DFT results

| crystal | space group | system | experiment | method | remark | result |
|---|---|---|---|---|---|---|
| ordered Sn0.125Ge0.75Si0.125 | I-4, no. 82 | - | - | HSE06 | - | volume 23.9 Å³/atom |
| LaLuScAg3 | I4/mmm | - | - | r2SCAN | - | lowest optical phonon at the zone centre (negative if imaginary) 30.14 cm⁻¹ |
| In2AlSb3 | C2221 | - | - | PET-OMat-S (machine-learned potential) | - | volume 34.2 Å³/atom |
| Cd2SnSiP4 | I-4 | +2.4% biaxial strain in the (110) plane | - | r2SCAN | doubtful | static dielectric constant 13.5 |
| CaTl2SiSe4 | I-42m, no. 121 | - | - | PBEsol | - | formation energy -0.79 eV/atom |
| BaZnSi | P6_3/mmc, no. 194 | - | volume 26.90 Å³/atom (diffraction) | HSE06 | - | volume 27.2 Å³/atom |
| PdAu2In | I-4m2 | - | - | PBEsol | - | longitudinal speed of sound in a polycrystal 3.577 km/s; transverse speed of sound in a polycrystal 1.350 km/s; elastic Debye temperature 177.2 K |
| Ba4AuGa | P4/mmm, no. 123 | - | - | WC | doubtful | density of states within about 0.2 eV of the Fermi level 0.968 states/eV per atom |